At the DFT (PBE) level, substitutional silicon on the phosphorus site (Si_P) in zinc-blende GaP [F-43m] (1 in 16) (remark: doubtful: it includes the strain energy of another functional's geometry) shows a ΔE_sub of 1.8 eV. At the r2SCAN meta-GGA level, a neutral Y vacancy in NaYS2 [R-3m] (28-atom cell) shows an average outward breathing displacement of the defect's nearest neighbours of 0.061 Å and a maximum atomic displacement in the host lattice of 0.103 Å. At the DFT-LDA level, ThCr2Si2-type BaRu2As2(101) surface (7.8 Å film) shows a WF of 4.4 eV. According to DFT (PBE), InGa2As2Sb [P3m1] has an elastic constant C44 of 24.64 GPa, a Poisson's ratio (Hill) of 0.255, a Vickers hardness (empirical model) of 4.255 GPa, a vL (polycrystal) of 4.051 km/s, a transverse elastic wave velocity in the polycrystal of 2.323 km/s and a Debye temperature ΘD from the average sound velocity of 253.4 K. According to optB86b-vdW, rutile TiO2(100) surface [P42/mnm] (4.6 Å film) (remark: doubtful: it includes the strain energy of another functional's geometry) has a surface energy per unit area of 1.0 J m-2. When TiO2 (rutile, P42/mnm) is measured, the mean surface energy is 2.2 J/m² (calorimetry). At the HSE06@PBE level, NaGaTe2(101) surface [I4/mcm] (7.8 Å film) shows an electron affinity of 3.6 eV. At the DFT (PBEsol) level, a neutral Sc vacancy in ScZrCu2 [P4/mmm] (32-atom cell, from the pure elements) shows an E_f of 2.3 eV. According to DFT (PBE), W substituting for Ta (site 4 of 4) in Ta3S2 [Aem2] (1 in 24) has a ΔE_sub of 1.2 eV. According to SevenNet-0 (machine-learned potential), Hf2CSi [Imm2] (remark: without LO-TO splitting) has a highest Γ-point phonon frequency of 488 cm^-1. According to HSE06@PBE, the (11-20) surface of MgGeN2 [P3m1] (8.0 Å film) has an electron affinity of 3.8 eV. At the PET-MAD-S 1.6+D3(BJ) (machine-learned potential) level, TiPt2S2Se4 [Cm] shows a formation energy from the elements of -0.7 eV/atom. According to DFT (PBE), CoPtGeSi(100) surface [P21] (9.6 Å film) has a mean nearest-neighbour distance of 2.386 Å, a z_max − z_min of the slab's atomic positions of 8.001 Å and a shortest interatomic distance d_min of 2.325 Å. At the r2SCAN meta-GGA level, ordered In0.5Ga0.25Al0.25Sb0.25As0.75 [Cm] (remark: doubtful: it includes the strain energy of another functional's geometry) shows an enthalpy of mixing ΔH_mix from the Cm end members In2GaAlSb4 and In2GaAlAs4 of 36.40 meV per atom. At the DFT-LDA level, substitutional arsenic on the selenium site (As_Se) in ordered CdSe0.5Te0.5 [P3m1] (1 in 9) shows a ΔE_sub of 1.6 eV. According to PW91, CaY2Te3Se [Pm] (remark: doubtful: it includes the strain energy of another functional's geometry) has an enthalpy of mixing ΔH_mix from the P2/m end members CaY2Te4 and CaY2Se4 of 7.917 meV per atom. According to DFT (PBE), As substituting for P (site 1 of 2) in Sn4P3 [R-3m] (1 in 12) (remark: doubtful) has an electronic DOS in a window of about ±0.4 eV centered on the Fermi energy of 0.314 states/eV per atom. At the DFT (PBEsol) level, MoB [I41/amd] shows an atomic volume of 10 A^3/atom. In the lab, it shows a volume of 10.23 Å³/atom (diffraction). At the DFT (PBE) level, a slab model of the (110) surface of MgTiAgTl (about 10 Å thick, with Ga for the outermost Tl) shows a net magnetic moment μ of 0.1 μB/atom. According to HSEsol, a neutral Ca vacancy in CaSeO4 [I41/a] (24-atom cell) has a theoretical widest DOS gap near the Fermi level EF of 4.412 eV, a theoretical E_LUMO − E_HOMO of 0.451 eV, a net μ_spin per cell of 2 Bohr magnetons and a largest single-site spin moment (m_max) of 0.390 Bohr magnetons. At the DFT (PBE) level, an ultrathin sheet of Sn2RhVTe6 shows a WF of 4.8 eV. According to DFT (PBE), W3Ge2Si4(010) surface [Fmm2] (13.9 Å film) has a WF of 4.3 eV. At the DFT (PBEsol) level, ordered Hf0.5Ti0.5GeSi [F222] shows a formation energy from the elements of -0.5 eV/atom. At the r2SCAN meta-GGA level, ordered Sc0.5Al0.5N(11-20) surface [R3m] (8.2 Å film) shows an IP of 4.3 eV. At the DFT (PBE) level, TaMoCN(11-20) surface [P3m1] (4.4 Å film) shows a WF of 4.1 eV.